Calculated properties

Compound	Symmetry	Theory	Mean atomic volume [Å³ per atom]	experiment
Ga1 Mg4 Pb1	P4/mmm	DFT-PBEsol	24	-
Ba2TiNbO6	P4/mmm	MACE-MPA-0 (machine-learned potential)	14	-
Ag1 La1	Pnma	DFT-PBEsol	27	Ag1 La1 (Pm-3m): volume = 26.58 Å³/atom (diffraction)
Ba4 Hf1 O12 Ru1 Sn2	R3̄m	MACE-MPA-0 (machine-learned potential)	15	-
Pb3 S3 Se2 Sn2	I4mm	DFT-PBEsol	26	-
ordered Hf₀.₅Ti₁.₅Ge	Fmm2	DFT-r2SCAN	17	-
P2 Sc1 Ti2 Zr1	I4mm	MACE-MPA-0 (machine-learned potential)	16	-
HgSiO3	R-3c	DFT-HSE06	10	-
Ge1 Li2 Pb1 Se4	I4̄2m	DFT-HSE06	24	-
Au1 Pt2 Zn6	C2/m	DFT-r2SCAN	14	-
Ge1 Nb4 Se8	F4̄3m	DFT-r2SCAN	22	-
Ca1 Cu2 Ge1 S4	I4̄2m	DFT-HSE06	21	-
As1 Au2 Ba2 Bi1 Pt2 Sb2	Pm	DFT-PBEsol	24	-
Sc4S5Se	C2/m	DFT-PBEsol	21	-
Al3 Pt1 Ru4 Ti2	R3m	DFT-PBEsol	14	-
Rb5CuBiSb	R3m	AM05	41	-
In5 Sc4 Ti1	P4/mmm	DFT-r2SCAN	22	-
Be2GeSiAsP3	P1	DFT-PBEsol	18	-
Cu1 S1 Sc1 Se1	Cm	vdW-DF2	21	-
SnGe4S3Te2	I4mm	PET-MAD-S 1.6 (machine-learned potential)	25	-
Co3 Zn1	P4/mmm	SOGGA	11	-
D03 WTa₃	-	optB88-vdW	18	-
Co5 Fe2 Si1	Pbam	PET-OMat-S (machine-learned potential)	11	-
Co2CuAg3Al4	Amm2	SevenNet-0 (machine-learned potential)	15	-